DFT results

When BaOs<sub>2</sub>P<sub>2</sub> (I4/mmm) is calculated with DFT-PBE, the volume is 20.3 Å³ per atom. When Ba3CaNd8Pd4O20 (I4) is calculated with DFT-r2SCAN, the volume is 14.9 Å³ per atom. We ran DFT-r2SCAN on RbLa<sub>2</sub>H<sub>2</sub>S<sub>2</sub> (P-3m1) and found that its volume is 24.0 Å³ per atom. We ran DFT-r2SCAN on Si4BC4P (R3m) and found that its volume is 10.7 Å³ per atom. We ran r2SCAN+rVV10 on BaSrHgTe<sub>3</sub> (Pnma) and found that its volume is 35.9 Å³ per atom. When Be<sub>4</sub>WO<sub>7</sub> (P6<sub>3</sub>mc) is calculated with DFT-PBEsol, the volume is 9.1 Å³ per atom. When Al2YLuO6 (R3, rhombohedral) is calculated with DFT-r2SCAN, the volume is 10.0 Å³ per atom. We ran DFT-r2SCAN on Ti<sub>4</sub>Nb<sub>3</sub>Al<sub>9</sub> (P4/mmm) and found that its volume is 16.2 Å³ per atom. When BaPdSb (P63/mmc) is calculated with DFT-r2SCAN, the volume is 30.2 Å³ per atom. We ran DFT-r2SCAN on Ba<sub>3</sub>SiO<sub>5</sub> (I4/mcm) and found that its volume is 16.7 Å³ per atom. In the lab, Ba3SiO5 (I4/mcm) shows a volume of 16.62 Å³/atom (diffraction). When YNi<sub>2</sub>Si<sub>2</sub> (I4/mmm) is calculated with DFT-r2SCAN, the volume is 14.8 Å³ per atom. Measurements on YNi2Si2 (I4/mmm) find a volume of 14.97 Å³/atom (diffraction). When Ag2MnTeO6 (P-31c) is calculated with r2SCAN+U, the volume is 12.7 Å³ per atom. When ScNi<sub>2</sub>Si<sub>2</sub> (I4/mmm) is calculated with DFT-r2SCAN, the volume is 13.7 Å³ per atom. We ran DFT-r2SCAN on LaNiAl<sub>4</sub> (Cmcm) and found that its volume is 18.4 Å³ per atom. We ran DFT-PBE on L12 Ni<sub>3</sub>Al and found that its volume is 11.3 Å³ per atom. We ran r2SCAN+rVV10 on LaBiOSe<sub>2</sub> (P4/nmm) and found that its volume is 24.9 Å³ per atom. When K<sub>2</sub>PdO<sub>2</sub> (Immm) is calculated with r2SCAN+rVV10, the volume is 15.8 Å³ per atom. When AlSbO<sub>4</sub> (Cmmm) is calculated with r2SCAN+rVV10, the volume is 10.1 Å³ per atom. We ran DFT-r2SCAN on NbAsSe<sub>2</sub> (R-3m) and found that its volume is 24.2 Å³ per atom. When BaAs4O7 (P6/mmm) is calculated with optB86b-vdW, the volume is 16.0 Å³ per atom. When chalcopyrite CuInS<sub>2</sub> (I-42d) is calculated with DFT-HSE06, the volume is 21.6 Å³ per atom. Experimentally, it has a volume of 21.22 Å³/atom (diffraction). When LaCu<sub>4</sub>Al<sub>8</sub> (I4/mmm) is calculated with DFT-r2SCAN, the volume is 15.5 Å³ per atom. We ran DFT-PBEsol on Ho<sub>2</sub>NiPd<sub>2</sub>Sb<sub>2</sub> (P-4m2) and found that its volume is 19.4 Å³ per atom. When antifluorite Na<sub>2</sub>O is calculated with DFT-r2SCAN, the volume is 13.8 Å³ per atom. Experiment gives it a volume of 14.25 Å³/atom (diffraction). We ran DFT-r2SCAN on NiPd<sub>2</sub>Al<sub>3</sub> (Cmmm) and found that its volume is 13.4 Å³ per atom. When Ca<sub>2</sub>HgBr<sub>6</sub> (Pnnm) is calculated with rev-vdW-DF2, the volume is 31.6 Å³ per atom. We ran DFT-r2SCAN on Mg<sub>2</sub>ZnO<sub>3</sub> (Immm) and found that its volume is 9.4 Å³ per atom. We ran r2SCAN+rVV10 on TiSeCl (P21/m) and found that its volume is 21.9 Å³ per atom. When CaC<sub>6</sub> (P6<sub>3</sub>/mmc) (ISPIN = 1) is calculated with r2SCAN+rVV10, the volume is 10.3 Å³ per atom. We ran DFT-r2SCAN on L12 Pt<sub>3</sub>Zn (Pm-3m) and found that its volume is 14.8 Å³ per atom. In the lab, it shows a volume of 14.75 Å³/atom (diffraction). When Ca<sub>2</sub>Zr<sub>3</sub>N<sub>4</sub> (R-3m) is calculated with DFT-r2SCAN, the volume is 14.8 Å³ per atom. When Mg(IO<sub>3</sub>)<sub>2</sub> (P2<sub>1</sub>) is calculated with DFT-r2SCAN, the volume is 14.9 Å³ per atom.